Calculated properties

Hg$_{2}$GeTe$_{4}$ in P2$_{1}$2$_{1}$2$_{1}$, no. 19 by HSE -> computed VBM–CBM gap 0.75 eV [experiment: Hg2GeTe4 (I-4): band gap = 0.4 eV (polycrystal, Goldsmid-Sharp estimate from the measured Seebeck maximum)]
YMgSeS in Cmcm by r2SCAN, from the Fermi surface -> average Drude plasma frequency 3.34 eV
theta-AlF$_{3}$ by HSE -> computed lowest direct bandgap 10.03 eV [experiment: AlF3 (R-3c): band gap = 11.0 eV (approximate value)]
VOF in I4/m, no. 87, temperature: 300 by Boltzmann equation in r2SCAN+U -> mean phonon Γ/ω (r2SCAN+U, 300 K) 1.1 %, coherence fraction κ$_{C}$/κ$_{L}$ at 300 K (r2SCAN+U, BTE) 1.87 %
Pt2GaAl2Ge in Pnma by r²SCAN -> ratio of the second-largest to the largest principal plasma energy 0.89, planar-surface α$_{s}$ 27 %, daylight transmittance at a film thickness of 10 nm 56 %, plasmonic quality factor −ε$_{1}$/ε$_{2}$ at 800 nm 2.80, reflectance R at λ = 800 nm 88 %, difference in reflectivity between polarization directions at a wavelength of 800 nm 1 points
Sr$_{3}$Ca$_{2}$Pt$_{4}$Zn$_{2}$P$_{6}$ in P$\bar{3}$m1, no. 164, pair: Ca Sr by a learned potential -> lowest energy to swap two atoms with a machine-learned force field (MLFF-optimized cells, not reoptimized by DFT) 0.08 eV, MLIP energy of the most stable alternative ordering relative to the crystal (smallest cells, or any cell if clearly below the crystal, relaxed with the MLIP but not DFT) -5 meV atom⁻¹
La$_{2}$Pd$_{15}$Au$_{2}$ in R$\bar{3}$m, no. 166 by Meep, on r2SCAN -> wire-grid polarisation extinction ratio for 193 nm light 8.3 dB, optical transmission through the wire-grid polarizer (WGP) at 193 nm 22 %
Hg$_{3}$V$_{2}$O$_{6}$ in P$\bar{1}$, no. 2, (10$\bar{2}$)-oriented surface by r²SCAN -> surface energy γ 0.33 J/m^2